Simulation summary

Compound	Symmetry	Case	Theory	Remark	Result	measured
LuLaTe6	#38	nanosheet, 1 layer	PBE+D3(BJ)	-	computed band gap 0.00 eV	-
La2Pt3AuSn3Si	P1	-	GGA-PBEsol	-	volume 21.8 A^3/atom	-
willemite-II Si3N4	-	Se substituting for N, 1 in 16	GGA-PBE	doubtful	total magnetic moment per cell 0.481 Bohr magnetons; maximum atom-resolved spin moment 0.024 Bohr magnetons	-
1T-TiSe2	#164	La substituting for Ti, 1 in 9	r²SCAN	-	density of states within about 0.4 eV of the Fermi energy 0.242 states/eV per atom	-
α-CuInSe2(110) slab	-	6.1 Å film	GGA-PBE	-	IP 5.27 eV	CuInSe2 (I-42d): ionisation energy = 5.65 eV (single crystal, (011) face, photoelectron spectroscopy)
BiSbSeTe2	#11	nanosheet, 2 layers	PBE+D3(BJ)	-	energy of cleavage 0.43 J/m^2	-
GaNbSi2	P21	(001) surface, 10.0 Å film	GGA-PBE	doubtful: it includes the strain energy of another functional's geometry	surface energy γ 0.69 J/m^2	-
In2Ga2PAs3	#160	neutral native As interstitial, 32-atom cell, from the pure elements	GGA-PBEsol	-	defect formation enthalpy ΔH_f 2.57 eV	-